Formula	Symmetry	Case	Functional	Remark	Result	measured
anatase titanium(IV) oxide	No. 141	(001) in-plane biaxial strain of +1%	GFN1-xTB (tight binding)	without LO-TO splitting	top zone-centre optical mode 515 1/cm	unstrained TiO2 (anatase, I41/amd): highest zone-centre phonon 639 cm⁻¹ (powder, Raman)
tetragonal elemental bismuth	No. 129	-	PBE	-	density of states within about 0.2 eV of the Fermi energy 0.605 states/eV per atom; average electron speed at the Fermi level 12.89 10⁵ m/s	-
perovskite SrTaNO2	No. 140	(100) in-plane biaxial strain of +3%	PBEsol	-	V/N 13 Å^3/atom	-
SrO2	Fm-3m	at 4 GPa	r²SCAN	-	calculated bandgap 0.0 eV	-
orthorhombic aluminum orthoniobate	No. 65	uniaxially strained by +1% along [001]	PBE	-	V/N 11 Å^3/atom	-
KSrCO3F	P-6m2	+2% biaxial strain in the (11-20) plane	PBE0@PBE	-	calculated minimum vertical band gap 6.506 eV	unstrained KSrCO3F (P-6m2): optical gap 6.36 eV (single crystal, UV transmission cut-off wavelength)
orthorhombic MnFeNi2	No. 47	-3.6% [001] uniaxial strain, lateral dimensions fixed	PBE	-	density of states within about 0.2 eV of the Fermi energy 1.008 states/eV per atom; spin polarization near the Fermi level -18.17 %; max. atomic spin moment ms 3.151 Bohr magnetons; strain energy per atom 10.15 meV per atom; tension-positive uniaxial stress -7.038 GPa	-
cubic Pt3Ge	No. 221	in the Pt3Sn lattice	PET-OMAD-S (machine-learned potential)	-	speed of sound (longitudinal, polycrystalline) 3.411 km s⁻¹; polycrystalline transverse sound velocity 1.441 km s⁻¹; elastic-constant Debye temperature TD 192.3 K	-
pyrite-type ruthenium(IV) sulfide	-	-	PBEsol	-	V/N 14 Å^3/atom	volume 14.72 Å³/atom (diffraction)
orthorhombic ordered W0.25Mo0.75S2	No. 25	-	rev-vdW-DF2	-	harmonic mean of the directional hole effective masses 0.763 mₑ	-
hexagonal manganese monoselenide	No. 194	at 4 GPa	revPBE	not the ground state	density of states within about 0.2 eV of the Fermi energy 0.572 states/eV per atom; average electron speed at the Fermi level 4.276 10⁵ m/s; spin polarization near the Fermi level 13.96 %; max. atomic spin moment ms 3.940 Bohr magnetons	-
MgMnO2	C2/m	-	BLYP	-	magnetic moment 0.0 Bohr magnetons per atom	-
hexagonal cobalt monoselenide	No. 194	at 8 GPa	PW91	-	density of states within about 0.2 eV of the Fermi energy 0.825 states/eV per atom; average electron speed at the Fermi level 3.356 10⁵ m/s	-
InGa2N3	I-4m2	-	PBEsol	-	V/N 13 Å^3/atom	-
trigonal Lu2Bi2AsCl	No. 156	-	PBE+D3(BJ)	-	V/N 27 Å^3/atom	-
orthorhombic ZrTaSiGe	No. 25	-	BLYP	-	density of states within about 0.2 eV of the Fermi energy 0.420 states/eV per atom	-
tetragonal Hf2TiSiO8	No. 119	-	PBEsol	-	CBM effective mass 1.70 mₑ	-
InGaAlN3	Cm	-	PBE0@PBE	-	calculated minimum vertical band gap 2.899 eV	-
trigonal ordered In0.5Sc0.5N	No. 156	-	PBEsol	-	compression modulus 139 GPa	-
Cd4S3Te	R-3m	-	LDA	doubtful: it includes the strain energy of another functional's geometry	formation enthalpy -0.5 eV atom⁻¹	-
tetragonal barium ditelluride	No. 140	(001) in-plane biaxial strain of -1%	PBEsol	-	lattice strain Δd/d0 of the (001) planes 0.909 %	-
monoclinic Li2MnO3	-	(001) in-plane biaxial strain of +1.5%	LDA	-	maximum distance from O to its first-shell neighbors 2.134 Å; lattice strain Δd/d0 of the (001) planes -0.691 %	-
Pt3Cd3Sn2	Pmm2	-	PBEsol	-	density of states within about 0.2 eV of the Fermi energy 0.374 states/eV per atom	-
rhombohedral CoAgCu4	No. 166	-	PBEsol	-	length of lattice vector a 3.686 Å; c 22.27 Å; theoretical density 8.001 g/cm3; average distance from each atom to its closest neighbor 2.374 Å	-